Computed values

When WSnS2Se2 (P-3m1) is calculated with rVV10, the lowest optical phonon at the zone centre (negative if imaginary) is 27.08 cm⁻¹.
We ran DFT-PBEsol on ordered Cs₀.₅Rb₁.₅Se (P4̄m2, tetragonal) and found that its elastic Debye temperature is 127.7 K.
We ran SevenNet-l3i5+D3(BJ) (machine-learned potential) on Rh₂SbAsSe₂ (P2₁, monoclinic) and found that its formation energy is -0.61 eV per atom.
We ran PET-MAD-S 1.6 (machine-learned potential) on Pt4S7Te (R3m) (on the lattice of Mo4S7Te) (remark: without LO-TO splitting) and found that its highest zone-center phonon is 371 cm⁻¹.
We ran evGW0@PBEsol on delafossite CuScO₂ (R3̄m, rhombohedral) and found that its computed band gap is 3.90 eV. In the lab, it shows an optical gap of 3.88 eV (3-layer polytype, powder, UV-vis absorption spectra).
When Zr2As (I4/mmm) (at 4 GPa) is calculated with SOGGA11, the volume is 19.4 Å³ per atom.
When PbPtPO₆ (P312, trigonal) is calculated with hybrid DFT (HSE06), the computed band gap is 0.00 eV.
We ran SevenNet-l3i5+D3(BJ) (machine-learned potential) on AlIn₄As₃Sb₂ (Cm, monoclinic) and found that its shear modulus (Hill average) is 18.15 GPa, its Young's modulus (Hill average) is 48.79 GPa, its Poisson's ratio (Hill average) is 0.344, its Vickers hardness (empirical estimate) is 2.741 GPa, its longitudinal speed of sound in a polycrystal is 3.782 km/s and its transverse speed of sound in a polycrystal is 1.845 km/s.